First-principles data

Calculations on TiW2S5Te (space group Cm) (biaxial ε_∥ = +0.5%, (001) plane) with rev-vdW-DF2 yield a cell volume per atom of 20.0 Å3/atom.

With PBEsol, we obtain for USn3 (space group Pm-3m) (remark: not the ground state) a cell volume per atom of 23.4 Å3/atom. Experimentally, it has a volume of 24.49 Å³/atom (diffraction).

With LDA, we obtain for LaOs2Ge2 (space group I4/mmm) a cell volume per atom of 18.0 Å3/atom.

With rev-vdW-DF2, we obtain for NbS (space group P-6m2) (uniaxial [1-100] strain of +0.75%) a cell volume per atom of 15.8 Å3/atom. In the lab, unstrained NbS (P-6m2) shows a volume of 15.55 Å³/atom (diffraction).

Calculations on Mo5Ti3 (space group P4/mmm) with EAM (force field) yield a cell volume per atom of 16.2 Å3/atom.

With r²SCAN, we obtain for Mg2MoN3 (space group C2/c) a cell volume per atom of 11.7 Å3/atom.

With r2SCAN+SOC, we obtain for AuIn (space group Pnma) (+1.2% uniaxial strain along [100]) a cell volume per atom of 21.1 Å3/atom.

With PBEsol, we obtain for InGaMgSe2STe (space group P1) a cell volume per atom of 27.1 Å3/atom.

With PBEsol, we obtain for GaCo3 (space group Pm-3m) (biaxial ε_∥ = -1%, (001) plane) a cell volume per atom of 11.0 Å3/atom.

Calculations on Cu3Au4Co (space group P3m1) with EAM (force field) yield a cell volume per atom of 14.6 Å3/atom.

Calculations on ScTaCoSi2 (space group C2/m) (+2% biaxial strain in the (010) plane) with r²SCAN yield a cell volume per atom of 15.0 Å3/atom.

With PBEsol, we obtain for GaB5P6 (space group P3m1) (biaxial ε_∥ = +1.5%, (10-10) plane) a cell volume per atom of 13.0 Å3/atom.